First-principles data

| Compound | Symmetry | System | Method | Theoretical lowest direct band-gap energy E_dir [eV] | measured |
|---|---|---|---|---|---|
| monoclinic BiSb3Te6 | Cm | freestanding sheet, 3-layer stack | PBE+D3(BJ) | 0.305 | bulk BiSb3Te6 (alloy, R-3m): band gap = 0.17 eV (FTIR absorption edge) |